Calculated properties

1. ordered PbS0.25Se0.25Te0.5 (Pmm2, orthorhombic): SevenNet-l3i5 (machine-learned potential) volume per atom 32 Å³/atom
2. intermetallic Cu2NiSn (Cmcm, orthorhombic): AM05 volume per atom 13 Å³/atom [observed: Cu2NiSn (Fm-3m): volume 13.26 Å³/atom (diffraction)]
3. copper silver bromide (CuAg3Br4) (P-43m, cubic): PBE volume per atom 29 Å³/atom
4. HfGeTe4 (Cmc2_1, orthorhombic): PBE volume per atom 31 Å³/atom [observed: volume 29.03 Å³/atom (290 K, diffraction)]
5. ordered Ba3Hf0.5Ti0.5O5 (I-42m, tetragonal): SevenNet-0 (machine-learned potential) volume per atom 19 Å³/atom
6. ordered InTe0.25Se0.25S0.5 (Pm, monoclinic): r²SCAN+D3(BJ) volume per atom 30 Å³/atom
7. NbBSi2 (R3m, rhombohedral): PET-OMat-S (machine-learned potential) (remark: doubtful: it relaxed to a cell whose proportions differ from the given one's by over 8%) volume per atom 14 Å³/atom
8. wurtzite aluminum phosphide (P6_3mc, hexagonal): PBE+D3 volume per atom 21 Å³/atom
9. ordered Ga0.75Al0.25P (Pmm2, orthorhombic): PBE volume per atom 21 Å³/atom
10. Hf3GeSi4O16 (P1, triclinic): MACE-MPA-0 (machine-learned potential) volume per atom 18 Å³/atom
11. Al4In8P10SbAs (Cm, monoclinic): PET-OMat-S+D3(BJ) (machine-learned potential) volume per atom 24 Å³/atom
12. antimony(III) telluride (Sb2Te3) (R-3m, rhombohedral): CHGNet 0.3.0+D3(BJ) (machine-learned potential) volume per atom 32 Å³/atom [observed: volume 31.24 Å³/atom (diffraction)]
13. silver (Ag) (Fm-3m, cubic): PBEsol volume per atom 17 Å³/atom [observed: volume 17.05 Å³/atom (293 K, diffraction)]
14. intermetallic CoNi2Cu2 (I4/mmm, tetragonal): EAM (force field) volume per atom 11 Å³/atom
15. β-Sn (I41/amd): PBEsol volume per atom 27 Å³/atom [observed: volume 27.06 Å³/atom (298 K, diffraction)]
16. B4PN3 (P-43m, cubic): PET-MAD-S 1.6 (machine-learned potential) volume per atom 7 Å³/atom